{"formula": "SrMgCl4", "sg": "Cmc21", "xc": "HSE06@PBE", "calculated lowest direct bandgap [eV]": 6.261}
{"formula": "trigonal Cs₂RbGe₃I₉", "sg": "#164", "case": "using the Cs₂RbSn₃I₉ cell parameters", "xc": "HSE06@PBE", "calculated lowest direct bandgap [eV]": 1.523}
{"formula": "Li2TaNbO6", "sg": "R3", "case": "+1% biaxial strain in the (0001) plane", "xc": "HSE06@PBE", "calculated lowest direct bandgap [eV]": 5.447}
{"formula": "HfSe2", "case": "sheet", "xc": "HSE06", "calculated lowest direct bandgap [eV]": 2.239}
{"formula": "hexagonal Ga₂SeS", "sg": "#186", "case": "uniaxial [11̄00] strain of -2%", "xc": "HSE06@PBE", "calculated lowest direct bandgap [eV]": 2.172}
{"formula": "tetragonal Mg₂STe", "sg": "#115", "xc": "mBJ", "calculated lowest direct bandgap [eV]": 2.848}
{"formula": "zinc-blende SiGe", "sg": "F-43m", "xc": "LDA", "calculated lowest direct bandgap [eV]": 2.134}
{"formula": "monoclinic silver(I) carbonate", "case": "+3% biaxial strain parallel to (100)", "xc": "vdW-DF-C09", "calculated lowest direct bandgap [eV]": 1.150}
{"formula": "trigonal W₂Se₃Te", "sg": "#156", "case": "at 4 GPa", "xc": "rev-vdW-DF2", "calculated lowest direct bandgap [eV]": 1.256}
{"formula": "Rb5LiS6", "sg": "Amm2", "xc": "PBE", "calculated lowest direct bandgap [eV]": 1.524}
{"formula": "rutile nickel(II) fluoride", "experiment": "band gap 9.0 eV", "xc": "PBEsol", "calculated lowest direct bandgap [eV]": 1.227}
{"formula": "trigonal MgCd₂ZnS₄", "sg": "#156", "xc": "PBE0", "calculated lowest direct bandgap [eV]": 3.405}
{"formula": "In3GaN4", "sg": "Pm", "xc": "PBEsol", "remark": "doubtful: the gap is so narrow that the bands may be crossed or inverted", "calculated lowest direct bandgap [eV]": 0.029}
{"formula": "tetragonal LaLuAl₂O₆", "sg": "#121", "case": "(100) in-plane biaxial strain of +2.4%, no out-of-plane cell relaxation", "xc": "r2SCAN", "calculated lowest direct bandgap [eV]": 4.226}
{"formula": "tetragonal hafnium titanate", "sg": "#119", "case": "[110]–[001] shear strain: +0.75%", "xc": "HSEsol", "remark": "doubtful: the cells may differ in a second way, such as a distortion that only some of them made, so their differences needn't come from the stated change", "calculated lowest direct bandgap [eV]": 4.319}
{"formula": "MoSnSi", "sg": "P3212", "xc": "HSE06@PBE", "calculated lowest direct bandgap [eV]": 0.827}
{"formula": "triclinic Hf₄SO₇", "sg": "#1", "case": "uniaxial [010] strain of -1%", "xc": "HSE06@PBE", "calculated lowest direct bandgap [eV]": 4.920}
{"formula": "hexagonal lithium indium oxide", "sg": "#187", "case": "under a pressure of 4 GPa, starting symmetry P6̄m2", "xc": "GW (G0W0@PBE)", "calculated lowest direct bandgap [eV]": 2.059}
{"formula": "HfTiS₂Se₂", "case": "isolated sheet", "xc": "revTPSS", "calculated lowest direct bandgap [eV]": 0.219}
{"formula": "trigonal HgMgS₂", "sg": "#156", "xc": "AM05", "calculated lowest direct bandgap [eV]": 0.736}
{"formula": "Mg3ZnS4", "sg": "C2/m", "case": "-1.2% biaxial strain in the (010) plane", "xc": "WC", "calculated lowest direct bandgap [eV]": 1.866}
{"formula": "tetragonal BaFCl", "sg": "#129", "case": "(001) in-plane biaxial strain of +2.25%, no out-of-plane cell relaxation", "xc": "HSE06@PBE", "calculated lowest direct bandgap [eV]": 6.921}
{"formula": "hexagonal potassium lithium sulfate", "sg": "#173", "xc": "HSE06@PBE", "calculated lowest direct bandgap [eV]": 7.176}
{"formula": "zinc-blende ZnSe", "sg": "F-43m", "experiment": "band gap 2.58 eV (sphalerite, at Γ)", "xc": "r²SCANh", "calculated lowest direct bandgap [eV]": 2.580}
{"formula": "Ba3Ti2PbO9", "sg": "Amm2", "case": "at 8 GPa", "xc": "PBE", "calculated lowest direct bandgap [eV]": 2.019}
{"formula": "tetragonal BaPbHf₂O₆", "sg": "#123", "case": "[110]–[001] shear strain: +6.75%", "xc": "HSE06@PBE", "calculated lowest direct bandgap [eV]": 4.784}
{"formula": "Sc4InN5", "sg": "I4/m", "case": "+2% biaxial strain in the (001) plane", "xc": "HSE06", "calculated lowest direct bandgap [eV]": 2.622}
{"formula": "cubic lead hafnate", "sg": "#221", "case": "using the PbTiO₃ cell parameters", "experiment": "unstrained PbHfO3 (perovskite, Pbam): band gap 3.4 eV (optical measurement)", "xc": "PBEsol", "calculated lowest direct bandgap [eV]": 2.378}
{"formula": "orthorhombic AgH₂OCl", "sg": "#63", "xc": "PBE", "calculated lowest direct bandgap [eV]": 2.053}
{"formula": "orthorhombic HZO", "sg": "#31", "xc": "PBEsol", "calculated lowest direct bandgap [eV]": 3.549}
{"formula": "Ca3PbF8", "sg": "Pm-3m", "xc": "PBEsol+D3", "calculated lowest direct bandgap [eV]": 5.622}
{"formula": "tetragonal CaPbF₄", "sg": "#129", "xc": "HSE06@PBE", "calculated lowest direct bandgap [eV]": 5.283}